DFT results

GW (G0W0 from PBE) predicts that Sc3AlIn2N6 in Pmm2 has a calculated band-gap energy of 2.32 eV. r2SCAN+rVV10 predicts that tetragonal BiOI in No. 129 has a calculated band-gap energy of 1.92 eV. Experiment gives it a band gap of 1.9 eV (tetragonal, powder, UV-vis diffuse reflectance). DFT-PBEsol gives the ordered In0.5Ga0.25Al0.25As (010) surface in No. 8 (4.2 Å thin film) a calculated band-gap energy of 1.58 eV. DFT-HSE06 gives a sheet of MoTe4Br in No. 2 (2-layer) a calculated band-gap energy of 1.43 eV. rev-vdW-DF2 gives a sheet of orthorhombic PdS2 (4-layer) a calculated band-gap energy of 0.25 eV. As measured, bulk PdS2 (Pbca) has a band gap of 0.7 eV. DFT-r2SCAN predicts that Ti2Cu12AlNi in No. 42 has a calculated band-gap energy of 0.00 eV. PBE+D3(BJ) gives a sheet of BiSbSe2Te in No. 160 (3-layer) a calculated band-gap energy of 0.48 eV. Measurements on bulk BiSbSe2Te (tetradymite solid solution, R-3m) find a band gap of 0.3 eV (77 K, scanning tunneling spectroscopy). HSE06@PBE gives SnO2 in P3121 a calculated band-gap energy of 3.29 eV. When SnO2 (phase not stated) is measured, the band gap is 3.5 eV (approximate value, undoped n-type). HSE06@PBE gives a sheet of ordered W0.25Mo0.75S2 in No. 6 (2-layer) a calculated band-gap energy of 1.81 eV. DFT-PBEsol predicts that Y2Re2AlSb in No. 38 has a calculated band-gap energy of 0.00 eV. DFT-r2SCAN gives the PbS (10-10) surface in No. 186 (10.7 Å thin film) a calculated band-gap energy of 1.11 eV. Experiment gives bulk PbS (NaCl type, Fm-3m) a band gap of 0.42 eV. DFT-HSE06 gives a sheet of SnGeSSe3 in Pm (2 layers) a calculated band-gap energy of 0.82 eV. DFT-HSE06 predicts that CsAgO in No. 139 has a calculated band-gap energy of 2.76 eV. DFT-PBE gives the CsCl-type CsH (110) surface in No. 221 (21.8 Å thin film) a calculated band-gap energy of 2.11 eV. As measured, CsH (Fm-3m) has a band gap of 4.4 eV (at zero pressure). PBE+D3(BJ) gives a sheet of MoSeTe in Pnma (3 layers) a calculated band-gap energy of 0.00 eV. revPBE predicts that CsCl-type RuTi has a calculated band-gap energy of 0.00 eV. Measurements on it find a band gap of 0 eV (B2, a metal, no gap).